| Compound | Space group | Case | Theory | Remark | Result | experiment |
|---|---|---|---|---|---|---|
| Al4GaP4Sb | Cm | -4.5% biaxial strain in the (001) plane | PBE | - | a-axis length 19.84 angstrom; b 3.812 angstrom; c-axis length 5.840 angstrom; crystal density 3.300 g cm⁻³; average nearest-neighbor distance ⟨dNN⟩ 2.371 angstrom; shortest Al–X distance (X in the first shell) 2.336 angstrom | - |
| PbFCl-type lanthanum oxychloride | - | +4.5% biaxial strain in the (100) plane | GW (G₀W₀@PBEsol) | - | calculated lowest direct band-gap energy E_dir 7.405 eV | - |
| HfZrGe2O8 | I-4 | -1% biaxial strain in the (001) plane | PBEsol | - | conduction-band effective mass 0.77 m_0 | - |
| Se (selenium) | Pbam | - | PBE+D3(BJ) | - | crystal density 5.628 g cm⁻³; average nearest-neighbor distance ⟨dNN⟩ 2.477 angstrom; a-axis length 4.125 angstrom; b 8.375 angstrom; c-axis length 2.698 angstrom; minimum nearest-neighbour distance for Se 2.477 angstrom | Se (α, blue, hexagonal, P3121): density 4.79 g/cm³ (293 K) |
| yttrium gallium aluminum oxide (YGaAl2O6) | R32 | +2% biaxial strain in the (0001) plane | HSE06@PBE | - | calculated electronic band gap 3.97 eV | - |
| TaMo3CN | Cm | - | r2SCAN | - | shortest C–X distance (X in the first shell) 2.106 angstrom; longest C–neighbour distance in the first coordination sphere 2.165 angstrom | - |
| CdBe3S3Se | P3m1 | - | PBEsol | doubtful | conduction-band effective mass 0.37 m_0 | - |
| SnGeO2 | - | sheet | HSE06 | - | ionisation energy 6.00 eV | - |
| Mg4TeO7 | F-43m | - | MACE-MPA-0 (machine-learned potential) | - | incompressibility 105 GPa | - |
| magnesium scandium gallium carbide (MgScGaC2) | P-4m2 | - | PBEsol | - | a-axis length 3.774 angstrom; c-axis length 5.043 angstrom; crystal density 3.768 g cm⁻³; average nearest-neighbor distance ⟨dNN⟩ 2.246 angstrom | - |
| KAlRu2O6 | Imm2 | -1% biaxial strain in the (001) plane | r2SCAN | doubtful: the average over energy may be far from the value at the Fermi level itself, and can even change the other way | near-Fermi-level density of states (DOS, window half-width ≈ 0.2 eV) 0.570 states/eV per atom | - |
| GaBNAs | P-6m2 | - | r2SCAN+D4 | - | lowest optical-branch frequency at the BZ center (negative for an imaginary mode) 47.79 cm^-1 | - |
| cobalt zinc oxide (CoZnO2) | P1 | - | PBE | doubtful | near-Fermi-level density of states (DOS, window half-width ≈ 0.4 eV) 0.170 states/eV per atom; largest atomic spin magnetic moment 2.234 μ_B | - |
| Bi2Te3-type indium(III) telluride | - | - | LDA | - | near-Fermi-level density of states (DOS, window half-width ≈ 0.2 eV) 0.296 states/eV per atom | - |
| ordered W0.5Mo0.5 | Cmme | - | MACE-MPA-0 (machine-learned potential) | - | incompressibility 341 GPa | - |
| lithium tantalum niobium oxide (Li2TaNbO6) | Amm2 | - | PBEsol | - | harmonic mean of the directional hole effective masses 3.211 m_0; GH 15.21 GPa; E_VRH 42.70 GPa; Poisson's ratio νH in the Hill approximation 0.403; longitudinal sound velocity vl (polycrystalline) 4.527 km s⁻¹ | - |
| SbB3N4 | Pmm2 | - | LDA | doubtful: it includes the strain energy of another functional's geometry | E_form -0.18 eV/atom | - |
| molybdenum niobium sulfide (MoNbS4) | P-6m2 | -1.2% biaxial strain in the (0001) plane | LDA | - | near-Fermi-level density of states (DOS, window half-width ≈ 0.2 eV) 0.413 states/eV per atom; strain energy Es 4.637 meV per atom; ⟨σ∥⟩ (tension positive) -3.435 GPa | - |
| scandium indium aluminum nitride (Sc2In3AlN6) | Pm | +2% uniaxial strain along [100] | HSE06 | - | calculated lowest direct band-gap energy E_dir 2.773 eV | - |
| beta-cristobalite silica | Fd-3m | - | PBE | - | atomic volume 17.3 Å3/atom | volume 15.04 Å³/atom (diffraction) |
| Ag-Au-In-Bi compound AgAu3InBi | P-6m2 | - | PBE | - | atomic volume 21.4 Å3/atom | - |
| ordered CuTe0.5Se0.5 | P-6m2 | - | PBE | - | lowest optical-branch frequency at the BZ center (negative for an imaginary mode) 78.77 cm^-1 | - |
| ZnTe | F-43m | +2.4% biaxial strain in the (001) plane | revPBE+D3(BJ) | - | atomic volume 28.0 Å3/atom | unstrained ZnTe (F-43m): volume 28.08 Å³/atom (diffraction) |
| ZrMo5N6 | C2/m | - | PET-OMAD-S (machine-learned potential) | - | lowest optical-branch frequency at the BZ center (negative for an imaginary mode) 142.0 cm^-1 | - |
| Zr3Al3C5 | P63/mmc | - | PBE | - | near-Fermi-level density of states (DOS, window half-width ≈ 0.4 eV) 0.093 states/eV per atom | - |
| Sn3Se5S | - | sheet, +3% biaxial strain in its plane | PBE | doubtful | conduction band minimum below the vacuum level 5.35 eV | - |
| ordered InSe0.5S0.5 | - | sheet | r2SCAN | without LO-TO splitting | highest optical phonon frequency at Γ 289 cm^-1 | - |
| lanthanum scandium lutetium oxide (La2ScLuO6) | Pm | - | PBE | - | atomic volume 14.7 Å3/atom | - |
| potassium titanium molybdenum oxide (K2TiMoO6) | P4/mmm | at 5 GPa | r2SCAN | - | calculated electronic band gap 0.00 eV | - |
| TlCoSb | Pna21 | - | PBE | - | E_form 0.21 eV/atom | - |
| cadmium manganese sulfide (CdMnS2) | Cm | -1.6% uniaxial strain along [010] | PBEsol | - | total magnetic moment per atom 0.00 μB/atom | - |
| MgZn3Se4 | P3m1 | +1.5% biaxial strain in the (0001) plane | HSE06 | - | calculated lowest direct band-gap energy E_dir 2.363 eV | - |